Calculated properties

compound	symmetry	case	experiment	theory	remark	result
La3FeAl2O9	P4/mmm	-2% biaxial strain in the (110) plane	-	SevenNet-0 (machine-learned potential)	-	strain-induced change in total energy 10.40 meV/atom; mean biaxial stress (tension positive) -7.460 GPa
CoFe4	#69	(001) in-plane biaxial strain of -1%	-	SevenNet-0 (machine-learned potential)	doubtful: it relaxed to a cell whose proportions differ from the given one's by over 8%	strain-induced change in total energy 2.554 meV/atom; mean biaxial stress (tension positive) -4.128 GPa
Ga5PAs4	#160	-	-	r²SCAN	-	cell parameter a 3.976 Å; cell parameter along the c axis 48.69 Å; mass per unit volume 5.075 g cm⁻³; mean nearest-neighbor separation 2.423 Å
YAlO3	#156	at 2 GPa	-	GGA-PBEsol	-	lowest Γ-point phonon frequency excluding acoustic modes (imaginary reported as negative) 145.3 cm-1
AlIn2Sc2BN6	#8	-	-	GGA-PBE	-	mass per unit volume 4.926 g cm⁻³; mean nearest-neighbor separation 1.862 Å; cell parameter a 5.774 Å; b lattice parameter 10.15 Å; cell parameter along the c axis 10.15 Å; angle β between the conventional lattice vectors a and c 90.34 °
Cr3AgCs2F12	#166	-	-	r²SCAN	-	largest single-site spin moment (m_max) 2.860 μB
FeCoNi2	F-43m	at 6 GPa	-	GGA-PBE	-	net magnetization 1.4 μ_B/atom
MoW3B8	#156	-0.8% [0001] uniaxial strain	-	MACE-MPA-0 (machine-learned potential)	-	strain-induced change in total energy 0.922 meV/atom; longitudinal stress in uniaxial tension (+) or compression (−) -3.999 GPa
Ge2Si	#156	-1.5% [11-20] uniaxial strain	-	GGA-PBEsol	-	atomic volume 22 Å3/atom
TiMg2SiO6	#146	-2.4% [0001] uniaxial strain	-	GGA-PBEsol	-	cell parameter a 4.943 Å; cell parameter along the c axis 13.24 Å; mass per unit volume 3.922 g cm⁻³; mean nearest-neighbor separation 1.852 Å; shortest bond length from Ti to its first coordination sphere 1.885 Å; distance from titanium to the furthest atom in its first coordination sphere 2.051 Å
MgTiGeO5	Amm2	-1.2% biaxial strain in the (010) plane	-	GGA-PBEsol	-	atomic volume 11 Å3/atom
trigonal selenium	-	(0001) in-plane biaxial strain of -2%	unstrained Se (P3221): smallest direct gap 1.95 eV (at an unstated temperature)	HSE06@PBE	-	calculated min. direct gap 0.823 eV
TiNbCo4Al2	P4/mmm	-	-	GGA-PBE	-	atomic volume 13 Å3/atom
SnSi7	#121	-	-	GFN1-xTB (tight binding)	-	elastic stiffness constant C44 51.03 GPa; ν (Hill average) 0.297; empirically predicted hardness H_V 6.107 GPa; polycrystalline longitudinal sound velocity 7.002 km/s; S-wave velocity of the polycrystalline material 3.763 km/s; Debye temperature (elastic) 440.4 K
NbMo	Pm-3m	-	-	MACE-MPA-0 (machine-learned potential)	without LO-TO splitting	highest phonon wavenumber at q = 0 (without LO–TO splitting) 226 cm-1
AlCuTi2	#65	-	-	GGA-PBEsol	-	electronic DOS in a window of about ±0.2 eV centered on the Fermi energy 1.043 states/eV per atom; Fermi-surface average of v_F 3.021 10⁵ m/s
SnSi5C6	#8	-	-	GGA-PBE	-	conduction-band effective mass 0.30 m_0
yttrium nitride	#129	-	YN (fcc, Fm-3m): formation enthalpy -71.5 kcal/mol (298 K)	WC	-	ΔE_f -1.6 eV atom⁻¹
BiAl2LaO6	#155	-	-	r²SCAN	-	atomic volume 11 Å3/atom
Ga2PAs	#156	(0001) in-plane biaxial strain of +3%	-	PET-OMAD-S (machine-learned potential)	-	strain-induced change in total energy 18.74 meV/atom; mean biaxial stress (tension positive) 4.466 GPa
Cd6S3Se2Te	Cm	-	-	PET-OMat-S (machine-learned potential)	-	G_VRH 15.72 GPa; polycrystalline Young's modulus (Hill) 42.36 GPa
MgCd2SeTe2	Cm	-1.5% uniaxial strain along [010]	-	HSE06@PBE	-	calculated energy gap 1.8 eV
In6PAs5	#156	(0001) in-plane biaxial strain of -1.2%	-	r2SCAN+D3(BJ)-ATM	-	atomic volume 27 Å3/atom
Ti2HfPb3S9	#65	-	-	rVV10	doubtful: the gap is so narrow that the bands may be crossed or inverted	calculated min. direct gap 0.359 eV
IrMoGe2	#4	-	-	rSCAN	-	calculated energy gap 0.0 eV
VTiSi4	#22	(100) in-plane biaxial strain of -3.6%	-	MS2	-	electronic DOS in a window of about ±0.2 eV centered on the Fermi energy 0.267 states/eV per atom
GePb5C5Sn	#8	-	-	MACE-MPA-0 (machine-learned potential)	without LO-TO splitting	highest phonon wavenumber at q = 0 (without LO–TO splitting) 462 cm-1
Cs2AgInI6	P4/mmm	-	-	GGA-PBEsol	-	atomic volume 40 Å3/atom
Sn2Cu5Pd	#6	+1% [100] uniaxial strain	-	GGA-PBEsol	-	electronic DOS in a window of about ±0.2 eV centered on the Fermi energy 0.300 states/eV per atom; strain-induced change in total energy 0.528 meV/atom; longitudinal stress in uniaxial tension (+) or compression (−) 1.014 GPa
W2SSe3	#156	-	-	GFN1-xTB (tight binding)	-	atomic volume 18 Å3/atom
CsSnI2Br	Imma	Imma order	-	GGA-PBE	-	ΔE_f -1.2 eV atom⁻¹
hcp Pb	P63/mmc	-	volume 29.31 Å³/atom (diffraction)	r²SCAN	-	atomic volume 31 Å3/atom